In experiments on Sr2In2O5 (Ima2), the volume is 15.46 Å³/atom (diffraction). When Sr2In2O5 [C2/m] is calculated with r²SCAN+D3(BJ)-ATM, the atomic volume is 14.7 Å^3/atom.

When Cs2SeSO5 [P1] is calculated with LDA, the atomic volume is 22.1 Å^3/atom.